- cubic strontium hydride fluoride (F$\bar{4}$3m): PBEsol low-frequency dielectric constant 8.2
- hexagonal ordered InSe$_{0.5}$S$_{0.5}$ (P$\bar{6}$m2): PET-OMat-S+D3(BJ) (machine-learned potential) volume per atom 27.8 A^3/atom
- monoclinic Ga$_2$ScYN$_4$ (Cm): PBE unit-cell parameter a 10.52 Å, lattice constant b 3.144 Å, c lattice constant 5.751 Å, ρ 5.774 g/cm3, mean nearest-neighbour distance 2.116 Å, lattice angle β of the conventional cell 95.27 deg
- monoclinic NiPd$_2$PtSi$_4$ (Pm), biaxial ε$_∥$ = +0.75%, (001) plane: PBE density of states N(E) averaged over approximately E$_F$ ± 0.2 eV 0.293 states/eV per atom, energy difference ΔE with respect to the unstrained lattice 1.041 meV/atom, mean in-plane stress σ$_∥$ (positive = tensile) 1.603 GPa
- 8H-carborundum (P6$_3$mc), +2% (0001) biaxial strain, out-of-plane dimension fixed: PBEsol mean nearest-neighbour distance 1.900 Å, minimum first-shell coordination distance d$_{min}$ of Si 1.898 Å, maximum first-shell bond length around silicon 1.919 Å
- orthorhombic SnTiCa$_2$O$_6$ (Pmm2): LDA+U (remark: doubtful) reciprocal of the direction-averaged inverse hole effective mass 1.528 mₑ
- Cu2ZnSnS4 (I-4), -1% uniaxial strain along [001]: PET-OMat-S (machine-learned potential) energy difference ΔE with respect to the unstrained lattice 0.280 meV/atom, uniaxial stress (tension positive) -0.448 GPa
- orthorhombic ZrLuNO$_2$ (Pmma): r²SCAN conduction-band effective mass 0.40 mₑ
- orthorhombic Ru$_2$SrBaO$_6$ (Amm2), +1% (010) biaxial strain, out-of-plane dimension fixed: LDA density of states N(E) averaged over approximately E$_F$ ± 0.2 eV 0.621 states/eV per atom
- tetragonal BiMn$_2$SrO$_6$ (I4mm), in the ferromagnetic phase: r²SCAN density of states N(E) averaged over approximately E$_F$ ± 0.2 eV 0.110 states/eV per atom, spin polarization P close to the Fermi level 100 %, largest local spin magnetic moment μ$_{spin}$ 2.921 Bohr magnetons
- tetragonal ordered Sn$_{0.25}$Si$_{0.25}$Ge$_{0.5}$ (I$\bar{4}$2d), -3% (001) biaxial strain, out-of-plane dimension fixed: HSE06@PBE theoretical energy band gap 0.87 eV
- vanadium(IV) sulfide, two-dimensional crystal: PBE (remark: doubtful) WF 5.56 eV
- monoclinic Ga$_2$Al$_2$P$_3$As (Pm), at p = 0.5 GPa: PET-MAD-S 1.6 (machine-learned potential) volume per atom 20.9 A^3/atom
- tetragonal HfZrBa$_2$O$_6$ (P4/mmm): RPBE (remark: doubtful) reciprocal of the direction-averaged inverse hole effective mass 1.262 mₑ
- trigonal GaSc$_5$N$_6$ (P3m1), using the In$_5$GaN$_6$ cell parameters: PBEsol modulus of rigidity (Hill average) 54.27 GPa, isotropic Young's modulus in the Voigt–Reuss–Hill (VRH) scheme 139.4 GPa, c$_{11}$ 194.2 GPa, c$_{12}$ 79.33 GPa, c$_{13}$ 70.14 GPa
- rhombohedral zinc tin trioxide (R32): r²SCAN theoretical energy band gap 1.72 eV [measured: ZnSnO3 (R-3): optical gap = 3.7 eV (at an unstated temperature, by optical absorption)]
- tetragonal AlGa$_2$As$_2$Sb (I$\bar{4}$m2), biaxial ε$_∥$ = -0.5%, (001) plane: PBEsol energy difference ΔE with respect to the unstrained lattice 0.398 meV/atom, mean in-plane stress σ$_∥$ (positive = tensile) -0.509 GPa
- orthorhombic Ni$_2$PbO$_3$ (Cmmm): MACE-MPA-0 (machine-learned potential) (remark: doubtful: it relaxed to a cell whose proportions differ from the given one's by over 8%) volume per atom 14.7 A^3/atom
- monoclinic Cd$_6$Se$_5$Te (Cm), biaxial ε$_∥$ = +1.6%, (100) plane: LDA maximum first-shell bond length around tellurium 2.783 Å, (100) out-of-plane strain -1.807 %
- rhombohedral ordered SnS$_{1.75}$Te$_{0.25}$ (R3m), biaxial ε$_∥$ = +1%, (0001) plane: PBEsol energy difference ΔE with respect to the unstrained lattice 0.958 meV/atom, mean in-plane stress σ$_∥$ (positive = tensile) 0.782 GPa
- HfNbO4 (C2/m): PBE (remark: without LO-TO splitting) top zone-centre optical mode 809 cm^-1
- tetragonal Ti$_2$PbSrO$_6$ (I4mm): rSCAN (remark: doubtful: it includes the strain energy of another functional's geometry) heat of formation -3.03 eV/atom
- cubic ZnLiF$_3$ (Pm$\bar{3}$m): HSE06@PBE theoretical energy band gap 2.90 eV
- trigonal GeBi$_3$SbS$_7$ (P3m1), biaxial ε$_∥$ = -2%, (0001) plane: LDA (remark: doubtful: the gap is so narrow that the bands may be inverted) conduction-band effective mass 0.16 mₑ
- tetragonal Ti$_5$SiN$_8$ (I$\bar{4}$), +2% uniaxial deformation along [100], cell otherwise fixed: PBE energy difference ΔE with respect to the unstrained lattice 3.014 meV/atom, uniaxial stress (tension positive) 4.088 GPa
- Sr2CaF6 (Immm), at 10 GPa: PBEsol conduction-band effective mass 0.52 mₑ
- B2 ruthenium monoaluminide: r²SCAN density of states N(E) averaged over approximately E$_F$ ± 0.2 eV 0.765 states/eV per atom, mean Fermi speed 5.761 10⁵ m/s
- B2 RuHf (Pm$\bar{3}$m): PBEsol compression modulus 215 GPa
- tetragonal ordered Zr$_{0.5}$Ti$_{0.5}$N (P4/mmm), biaxial ε$_∥$ = +2.25%, (100) plane: PBE density of states N(E) averaged over approximately E$_F$ ± 0.2 eV 0.450 states/eV per atom, mean Fermi speed 6.808 10⁵ m/s, energy difference ΔE with respect to the unstrained lattice 16.89 meV/atom, mean in-plane stress σ$_∥$ (positive = tensile) 10.73 GPa
- ordered GeS$_{0.5}$Se$_{0.5}$, two-dimensional crystal, -2.4% equibiaxial in-plane strain: LDA (remark: doubtful) conduction-band effective mass 0.21 mₑ
- orthorhombic TaTiSi$_4$ (F222), biaxial ε$_∥$ = +2%, (010) plane: PET-OMat-S (machine-learned potential) volume per atom 14.9 A^3/atom
- AlB2-type yttrium diboride: r²SCAN (remark: without LO-TO splitting) top zone-centre optical mode 606 cm^-1